Computed values

Within r²SCAN, a cadmium-for-silver substitution (13-fold site) in Pd₂Ag₇ in P6̄2m (sublattice concentration 1/21) is found to have a density of electronic states g(E) within roughly 0.4 eV on either side of the Fermi level of 0.293 states/eV per atom. An arsenic-for-selenium substitution (site 3 of 5) in HfZr₂SSe₅ in P3m1 (sublattice concentration 1/20) was studied in SevenNet-l3i5 (machine-learned potential) (remark: doubtful: it includes the strain energy of another functional's geometry), where its ΔE_sub equals 1.88 eV. Mn₅CuGe₂ in Amm2 was studied in HSE (remark: doubtful), where its E_form equals -0.02 eV per atom. Within WC, CsTl₂H₃F₆ in C2/m (remark: doubtful) is found to have a harmonic average of the effective mass of holes over crystal directions of 2.671 m₀. IrRh2Pt in R-3m was studied in HSE12s, where its computed bandgap energy equals 0.00 eV. SrLaAgSe₃(010) surface in P2₁/m (8.5 Å thick layer) was studied in mBEEF, where its electron affinity (EA) equals 3.10 eV. The (11-20) surface of CdHg4Se2Te3 in R3m (4.5 Å film) was studied in MACE-MPA-0 (machine-learned potential), where its E_surf equals 0.08 J/m2. Within GGA-PBEsol, NiIn₃(100) surface in P4₂/mnm (16.9 Å thick layer) is found to have an electron work function of 4.24 eV. A neutral germanium-on-magnesium antisite defect in MgLaRu₂Ge₂ in P4mm (24-site supercell, all Δμ = 0 relative to the elemental phases) was studied in optB88-vdW (remark: doubtful: it includes the strain energy of another functional's geometry), where its energy of formation equals 0.86 eV. Within rVV10, ZrNb2MoS8 in Imm2 is found to have a lattice constant a of 3.379 angstrom, a cell parameter along the b axis of 24.48 angstrom and a c-axis lattice parameter of 5.909 angstrom. Within GGA-PBEsol, a (110) surface slab of Mn₂Fe₃Co₂ (≈11-Å-thick layer, indices in the ordered crystal's lattice basis) is found to have a lattice constant a of 2.409 angstrom, a cell parameter along the b axis of 8.293 angstrom, a mean nearest-neighbour distance of 2.343 angstrom and a thickness t measured between outermost atomic centres of 10.60 angstrom. Within HSE, a (112̄0) surface slab of MoRuGe (≈8-Å-thick layer, indices in the ordered crystal's lattice basis) is found to have a density of electronic states g(E) within roughly 0.2 eV on either side of the Fermi level of 0.664 states/eV per atom. Within rev-vdW-DF2, the (11-20) surface of Hf4SbAsP2 in P-6m2 (3.7 Å film) is found to have a density of electronic states g(E) within roughly 0.2 eV on either side of the Fermi level of 0.506 states/eV per atom. A neutral vacancy on the palladium sublattice in La₂Pd₆BSn in C2/m (30-site supercell, all Δμ = 0 relative to the elemental phases) was studied in GGA-PBEsol, where its energy of formation equals 1.60 eV. A neutral vacancy on the palladium sublattice in Zr₄RuPd in P4/mmm (calculated in a cell of 24 atoms) was studied in HSE03, where its density of electronic states g(E) within roughly 0.4 eV on either side of the Fermi level equals 0.706 states/eV per atom. Fe7PtNi6 in P4/mmm was studied in HSE (remark: doubtful: it relaxed to a cell whose proportions differ from the given one's by over 8%), where its elastic stiffness coefficient c13 equals 132.0 GPa, its elastic stiffness coefficient c33 equals 268.5 GPa, its elastic stiffness coefficient c44 equals 70.62 GPa, its largest atomic spin magnetic moment equals 3.455 Bohr magnetons and its Poisson's ratio (Hill) equals 0.310. A neutral selenium-on-tellurium antisite defect in ordered CaSe₀.₅Te₀.₅ in P4/mmm (calculated in a cell of 32 atoms) was studied in r²SCAN, where its computed largest Eg near the Fermi energy equals 2.221 eV and its computed E_gap (HOMO-LUMO) equals 2.221 eV. Within HSE06+D3, a freestanding sheet of TeP₂O₆F₂ in P3̄ (2-layer stack) is found to have a mean nearest-neighbour distance of 1.574 angstrom, a thickness t measured between outermost atomic centres of 13.34 angstrom and a mean interlayer d-spacing of 6.936 angstrom. Within GGA-PBEsol, Ag4TiSe4 in I-4 is found to have a lattice constant a of 6.080 angstrom and a c-axis lattice parameter of 11.61 angstrom. A molybdenum-for-vanadium substitution (site 2 of 2) in hexagonal Laves phase ZrV₂ (sublattice concentration 1/24) was studied in r²SCAN, where its c-axis lattice parameter equals 8.355 angstrom, its mean dopant-site bond length (CN = 6) equals 2.620 angstrom and its change in average atomic volume equals 0.559 %. Within PBEsol+D3(BJ), a neutral vacancy on the phosphorus sublattice in Al₃PAs₂ in C2 (48-site supercell, all Δμ = 0 relative to the elemental phases) (remark: doubtful: it includes the strain energy of another functional's geometry) is found to have an energy of formation of 4.26 eV. A germanium-for-sulfur substitution (2-fold site) in stibnite Sb₂S₃ (sublattice concentration 1/24) was studied in vdW-DF-C09, where its computed largest Eg near the Fermi energy equals 0.697 eV and its computed E_gap (HOMO-LUMO) equals 0.697 eV. In the lab, undoped Sb2S3 (Pnma) shows a band gap of 1.68 eV. Within r²SCAN, FeCo₂Ni₂(112̄0) surface in R3m (4.9 Å thick layer) is found to have an E_surf of 2.40 J/m2. A neutral zinc-on-cadmium antisite defect (site 1 of 2) in Cd₃ZnS₂Se₂ in Cmm2 (32-site supercell, all Δμ = 0 relative to the elemental phases) was studied in HSE (remark: doubtful: it includes the strain energy of another functional's geometry), where its energy of formation equals -0.24 eV. Nb8SeS3 in I4mm was studied in GFN1-xTB (tight binding) (remark: doubtful: it relaxed to a cell whose proportions differ from the given one's by over 8%), where its cell volume per atom equals 17.0 Å³ per atom. Within r²SCAN, La₂Au₃Al₄Si₂ in Cmmm is found to have a lattice constant a of 4.290 angstrom, a cell parameter along the b axis of 23.96 angstrom and a c-axis lattice parameter of 4.340 angstrom. Within GGA-PBEsol, FePO4 in C2221 (remark: not the ground state) is found to have a largest atomic spin magnetic moment of 3.756 Bohr magnetons. As measured, FePO4 (Pnma) has an ordered moment of 4.15 μB (for Fe, at 2 K, by neutron diffraction, on a powder). RbGdTe₄ in P4/nbm was studied in SevenNet-0 (machine-learned potential), where its cell volume per atom equals 37.0 Å³ per atom. Measurements on RbGdTe4 (P4/nbm) find a volume of 35.29 Å³/atom (diffraction). In₄N₃As in P3m1 was studied in r²SCAN, where its lattice constant a equals 3.688 angstrom and its c-axis lattice parameter equals 12.40 angstrom. A neutral vacancy on the barium sublattice in BaMnRhP₂ in I4̄m2 (25-site supercell, all Δμ = 0 relative to the elemental phases) was studied in DFT-LDA (remark: doubtful: it includes the strain energy of another functional's geometry), where its energy of formation equals 3.55 eV. Within DFT-LDA, Ca₂Pd₆Ga in C2/m is found to have a density of electronic states g(E) within roughly 0.2 eV on either side of the Fermi level of 0.385 states/eV per atom. Ga₂AlPAs₂(010) surface in Imm2 (4.0 Å thick layer) was studied in GGA-PBEsol, where its IP equals 5.38 eV.